Calculations on UCrO6 [#82] with r2SCAN+U yield a volume of 19 Å³/atom.
With r2SCAN+rVV10, we obtain for Rb2PdCl4 [I4/mmm] a volume of 28 Å³/atom.
With DFT (r2SCAN), we obtain for LaCs3Br6 [#167] a volume of 48 Å³/atom.
With DFT (PBE), we obtain for Cr3FeS6 [#148] a volume of 16 Å³/atom.
With HSE06+D3, we obtain for SiF4 (tetrafluorosilane) [#217] a volume of 16 Å³/atom. In experiments on SiF4 (I-43m), the volume is 15.83 Å³/atom (diffraction).
Calculations on VZr2H6 [#139] with DFT (r2SCAN) yield a volume of 8 Å³/atom.
Calculations on ZrAlTe [#164] with r2SCAN+rVV10 yield a volume of 25 Å³/atom.
With DFT (r2SCAN), we obtain for pyrochlore potassium tantalum oxide a volume of 15 Å³/atom. In experiments on KTaO3 (Pm-3m), the volume is 12.69 Å³/atom (298 K, diffraction).
With DFT (r2SCAN), we obtain for NaVMoO6 [Cm] a volume of 13 Å³/atom.
Calculations on NOCl2 [#4] with r2SCAN+D3 yield a volume of 22 Å³/atom.
Calculations on Li2IBr [P3m1] with hybrid DFT (HSE06) yield a volume of 29 Å³/atom.
With DFT (r2SCAN), we obtain for BeGeN2 [Pna21] a volume of 9 Å³/atom.